DFT results

bismuth tetratitanate [C2/m], +2% biaxial strain in the (001) plane, other dimensions held / DD-r2SCANH / theoretical bandgap: 3.84 eV; vs lab value: unstrained Bi2Ti4O11 (monoclinic, C2/c): optical gap = 3.24 eV (powder, UV-Vis diffuse reflectance)
RuB2-type osmium diboride / TPSS / theoretical bandgap: 0.00 eV; vs lab value: band gap = 0 eV (orthorhombic, metallic, no gap)
ilmenite nickel titanate [R3̄], +4.5% uniaxial strain along [1-100] / PBEsol+DMFT (remark: not the ground state) / theoretical bandgap: 3.32 eV
CrNb₃C₄ [Pm3̄m], +2% biaxial strain in the (001) plane, other dimensions held / LDA (VWN) / theoretical bandgap: 0.00 eV